When C2F6Se (P21/m) (at 3 GPa) is calculated with HSE06+D3 (remark: doubtful: two programs disagree under rev-vdW-DF2), the b-axis lattice constant is 7.330 Å, the c lattice constant is 5.618 Å and the volume change is -16.47 %.

We ran SevenNet-0 (machine-learned potential) on Li4Ba2SrCaBi4 (C2/m) and found that its formation energy per atom is -0.85 eV/atom.

We ran rVV10 on C10H15N3O8 (No. 1) (remark: doubtful) and found that its electron effective mass m* is 4.36 mₑ.

When a sheet of Na2BrI is calculated with PBEsol+D3(BJ)+U (remark: doubtful), the electron affinity (EA) is 2.10 eV.

We ran Stillinger-Weber (force field) on zinc monosulfide (No. 156) (pressurized to 4 GPa) and found that its atomic volume is 19.0 Å³/atom. Experiment gives ZnS (4-layer polytype, P63mc) at ambient pressure a volume of 19.81 Å³/atom (diffraction).

When HgPbSSe (No. 10) (pressurized to 6 GPa) is calculated with PBEsol (remark: doubtful: the reference from which the result counts may be unsound), the volume change is -33.39 %.

When cooperite (platinous sulfide) (-0.75% (001) biaxial strain) is calculated with r2SCAN, the frequency of the lowest Γ-point optical mode (negative values denote imaginary frequencies) is 108.2 1/cm.

When C8H10N2O6 (P1) (+1.2% uniaxial strain along [100]) is calculated with rVV10, the E(ε) − E(0) is -0.023 meV per atom and the uniaxial stress (+ tensile, − compressive) is 0.191 GPa.